First-principles data

With MACE-MPA-0 (machine-learned potential), we obtain for V5Mn6Si in Cmmm a lowest optical phonon frequency at Γ (imaginary shown as negative) of 153.5 1/cm.
Calculations on C16H10ZnN4S4 in C2, no. 5 (under biaxial strain of +2% in the (010) plane, other dimensions fixed) with rVV10 yield a computed band-gap energy of 2.58 eV.
With PBEsol, we obtain for Ba3CaRu2S9 in P-3m1 a formation energy per atom of -1.10 eV atom⁻¹.
With LDA, we obtain for urea phase I (CH4N2O) a V/N of 8.0 Å³/atom. When it is measured, the volume is 9.11 Å³/atom (293 K, diffraction).
With r2SCAN, we obtain for Cd3Pb3S2Se4 in P-3m1, no. 164 a bulk modulus of 63 GPa.
Calculations on Zr2Si in I4/mcm, no. 140 (ε_[110] = +1.2%, uniaxial) with r2SCAN yield an average DOS within approximately ±0.2 eV of the Fermi level of 0.455 states/eV per atom, an energy relative to the unstrained structure of 1.728 meV per atom and a stress along the uniaxial loading direction (positive for tension) of 2.443 GPa.
With PBEsol, we obtain for α-CsReO4 in I41/amd (at 4 GPa) a V/N of 18.3 Å³/atom.
Calculations on Al3In3P5Sb in P3m1, no. 156 with PBEsol yield a V/N of 24.1 Å³/atom.
Calculations on Zr2Sn2S7Se in P3m1 with PET-OMAD-S+D3(BJ) (machine-learned potential) yield a c44 of 16.70 GPa and a Poisson's ratio (Voigt–Reuss–Hill average) of 0.241.
With r2SCAN+SOC, we obtain for InY2Pd3 in P4/mmm a V/N of 20.1 Å³/atom.
Calculations on TaSn2VTe7Se in Pm, no. 6 (at 4 gigapascals) with rev-vdW-DF2 yield a computed band-gap energy of 0.00 eV.
With PBEsol, we obtain for PbZr3C in Cmcm, no. 63 (ε_biax = -1.6% in the (010) plane) an average DOS within approximately ±0.2 eV of the Fermi level of 0.486 states/eV per atom, an energy relative to the unstrained structure of 5.585 meV per atom and an avg. in-plane stress (+ = tension) of -2.829 GPa.
With MEAM (force field), we obtain for CoFeMn14 in P4/mmm, no. 123 a bulk modulus of 142 GPa.
With LDA, we obtain for ordered In0.75Al0.25As0.5Sb0.5 in Pmm2, no. 25 a V/N of 29.4 Å³/atom.
With r2SCAN, we obtain for WSi2 in Cmcm, no. 63 a formation energy per atom of 0.00 eV atom⁻¹. In experiments on WSi2 (C11 tetragonal, I4/mmm), the formation enthalpy is -22 kcal/mol, or -0.318 eV/atom.
Calculations on SnCaC2O6 in R-3, no. 148 with MACE-MPA-0 (machine-learned potential) yield a formation energy per atom of -1.94 eV atom⁻¹.
With PBEsol+SOC, we obtain for Ag2USi2 in I4/mmm, no. 139 an average DOS within approximately ±0.4 eV of the Fermi level of 1.297 states/eV per atom, a largest on-site spin moment of 1.825 μB and a largest absolute orbital contribution to an atom's magnetic moment of 2.474 μB.
Calculations on K2TeF2Cl4 in I4/mmm, no. 139 with TPSS yield a computed minimum direct band gap of 3.098 eV.
Calculations on CH4N2Se in Pmc21 (+1.8% shear strain between [100] and [001]) with HSE06+D3 yield a computed band-gap energy of 4.03 eV.
Calculations on wurtzite-stannite Cu2MgSiSe4 (ε_[010] = -0.5%, uniaxial) with r2SCAN yield a V/N of 21.9 Å³/atom. Experimentally, unstrained Cu2MgSiSe4 (Pmn21) has a volume of 21.98 Å³/atom (293 K, diffraction).
With rev-vdW-DF2, we obtain for ordered Al0.5In0.5SiTe3 in P312, no. 149 (remark: without LO-TO splitting) a highest Γ-point phonon frequency of 477 1/cm.
With HSE12s, we obtain for CrMoAs2 in Pmc21 (at 4 GPa) a computed band-gap energy of 0.00 eV.
Calculations on TeAsI in C2, no. 5 with HSE06+D3 yield a D_calc of 5.483 g/cm³, an avg. NN distance r_NN of 2.733 Å, a unit-cell parameter a of 13.76 Å, a lattice parameter b of 8.187 Å, a lattice parameter c of 9.736 Å and a lattice angle β of the conventional cell of 133.3 °.
With MACE-MPA-0 (machine-learned potential), we obtain for YSc3Se3S3 in R3, no. 146 (remark: without LO-TO splitting) a highest Γ-point phonon frequency of 280 1/cm.